Calculated properties

PET-MAD-S 1.6 (machine-learned potential) predicts that Nb1 Pb1 S3 (space group Pm$\bar{3}$m) has a lowest optical phonon frequency at Γ (imaginary shown as negative) of -106.5 cm^-1.

GGA-PBEsol gives Ru2Sb3 (space group R-3c) (remark: without LO-TO splitting) a top zone-centre optical mode of 239 cm^-1.

HISS predicts that bcc V (+2.25% uniaxial strain parallel to [111]) has a calculated band gap of 0.00 eV. In the lab, unstrained V (Im-3m) shows a band gap of 0 eV (a metal, no gap).

GGA-PBEsol predicts that Cr1 Rb1 Se2 (space group R$\bar{3}$m) has an atomic volume of 23.9 Å3/atom.